Calculated properties

rutile HfO₂ [P4₂/mnm] was studied in DFT-PBE, where its heat of formation equals -3.5 eV atom⁻¹. Measurements on HfO2 (phase not stated) find a formation enthalpy of -1114 kJ/mol (298 K).

MnZnTe2 [R-3m] (+0.8% uniaxial strain along [0001]) was studied in DFT-PBE, where its density of states N(E) averaged over approximately EF ± 0.2 eV equals 0.494 states/eV per atom, its average electron speed at the Fermi level equals 4.990 10⁵ m/s, its spin polarization P close to the Fermi level equals 0.26 % and its maximum spin magnetic moment on a single atom equals 3.674 Bohr magnetons.

Within DFT-PBEsol, Ga3Al3PAs5 [P3m1] is found to have a theoretical smallest valence-to-conduction band gap at the same k-point of 1.185 eV.

Zn₂SiO₄-II (+3.6% uniaxial strain parallel to [001]) was studied in DFT-PBEsol, where its conduction-band effective mass equals 0.33 m_0.

rock-salt GaAs [Fm-3m] was studied in DFT-PBE, where its crystallographic density Dx equals 6.107 g/cm^3, its mean nearest-neighbour distance equals 2.699 Å, its lattice parameter along the a axis equals 5.398 Å and its shortest Ga–X distance (X any atom) equals 2.699 Å. Measurements on GaAs (zincblende, F-43m) find a density of 5.31 g/cm³ (300 K).

Within GW (G₀W₀@LDA), cubic SrTiO3 [Pm-3m] (started as Pmmm) is found to have a theoretical bandgap of 3.4 eV. As measured, it has a band gap of 3.2 eV (powder, photoelectrochemical photocurrent spectrum).

ZrSi₃O₈ [Fmm2] (-3% uniaxial strain parallel to [001]) was studied in DFT-PBE, where its lattice parameter along the a axis equals 5.521 Å, its lattice parameter b equals 13.21 Å, its c-axis lattice parameter equals 13.61 Å, its crystallographic density Dx equals 2.031 g/cm^3, its mean nearest-neighbour distance equals 1.647 Å and its minimum first-shell distance around O equals 1.614 Å.

Within WC, LaNbO₄ [P4̄m2] is found to have a theoretical bandgap of 1.3 eV. As measured, LaNbO4 (monoclinic fergusonite, C2/c) has a band gap of 4.35 eV (powder, UV-vis diffuse reflectance).